First-principles data

compound & space group & system & functional & remark & result & measured \\
\hline
MgZnTh$_2$N$_4$ & Pmm2, No. 25 & - & PET-OMat-S+D3(BJ) (machine-learned potential) & - & transverse wave speed c$_T$ in a polycrystalline solid 2.471 km s⁻¹; Debye temperature Θ$_D$ from the average sound velocity 329.7 K & - \\
CoBa2I6 & C2/m & - & SCAN+rVV10 & - & magnetization M 0.33 Bohr magnetons per atom & - \\
Be$_2$CuGaSe$_4$ & I$\bar{4}$2m, No. 121 & - & PBEsol & without LO-TO splitting & highest-frequency Γ mode without LO–TO splitting 511 cm⁻¹ & - \\
Cs2ScAlTe4 & C2 & - & r²SCAN+D3(BJ) & - & formation enthalpy -1.21 eV/atom & - \\
CaCu2O4 & I41/a & - & PET-OMat-S (machine-learned potential) & - & V/N 11.3 A^3/atom & - \\
LiAlO$_2$ & I$\bar{4}$2d, No. 122 & - & vdW-DF & without LO-TO splitting & highest-frequency Γ mode without LO–TO splitting 727 cm⁻¹ & - \\
Ga$_2$Al$_2$PAs$_3$ & Fmm2, No. 42 & -1.5% equibiaxial strain in (001) & optB88-vdW & - & calculated minimum direct energy gap 1.314 eV & - \\
VSnS$_2$Se$_2$ & Pm, No. 6 & at 6 gigapascals & OFR2 & - & magnetization M 0.17 Bohr magnetons per atom & - \\
SrY$_2$P & R$\bar{3}$m, No. 166 & - & r2SCAN & - & electronic DOS in a window of about ±0.2 eV centered on the Fermi energy 0.984 states/eV per atom; Fermi velocity averaged over the Fermi surface 2.438 10⁵ m/s; unscreened plasma energy averaged over polarisation directions 2.444 eV; intraband plasma frequency ω$_p$ (E ∥ ab) 2.828 eV; intraband plasma frequency ω$_p$ (E ∥ c) 1.385 eV; direction-averaged ρλ 23.63 10⁻¹⁶ Ω m² & - \\
Ba$_3$Sc$_4$O$_9$ & R3, No. 146 & keeping the Ba$_3$Y$_4$O$_9$ lattice & evGW@r²SCAN & - & calculated band gap 5.66 eV & - \\
Mg$_2$IrCu$_3$ & R$\bar{3}$m, No. 166 & - & r2SCAN & - & electronic DOS in a window of about ±0.2 eV centered on the Fermi energy 0.413 states/eV per atom; unscreened plasma energy averaged over polarisation directions 4.712 eV; intraband plasma frequency ω$_p$ (E ∥ ab) 4.868 eV; intraband plasma frequency ω$_p$ (E ∥ c) 4.382 eV; direction-averaged ρλ 12.23 10⁻¹⁶ Ω m²; basal-plane ρλ 11.53 10⁻¹⁶ Ω m² & - \\
ZnMoN$_2$ & P6$_3$/mmc, No. 194 & +1% biaxial strain parallel to (0001), zero out-of-plane strain & PBEsol & - & strain-induced change in total energy 3.607 meV/atom; mean in-plane stress σ$_∥$ (positive = tensile) 7.009 GPa & - \\
Ti$_3$ReAu$_2$ & P4/mmm, No. 123 & - & r2SCAN & - & lowest ω$_{opt}$(Γ) (< 0 if imaginary) 61.81 cm⁻¹ & - \\
ilmenite-type LiAsO$_3$ & - & - & PET-OMat-S (machine-learned potential) & - & isotropic average of the lattice thermal conductivity tensor at room temperature 16.49 W/m·K; κ$_L$ perpendicular to c at room temperature 22.24 W/m·K; c-axis component of the lattice thermal conductivity tensor at room temperature 4.984 W/m·K; average κ$_L$ at room temperature (isotopically pure) 16.55 W/m·K & - \\
InGaS$_2$ & C2/c, No. 15 & - & PBEsol & - & transverse wave speed c$_T$ in a polycrystalline solid 1.560 km s⁻¹; Debye temperature Θ$_D$ from the average sound velocity 181.6 K & - \\
SrLiAs & P-6m2 & - & PET-OMat-S (machine-learned potential) & - & V/N 24.5 A^3/atom & SrLiAs (Pnma): volume = 23.13 Å³/atom (295 K, diffraction) \\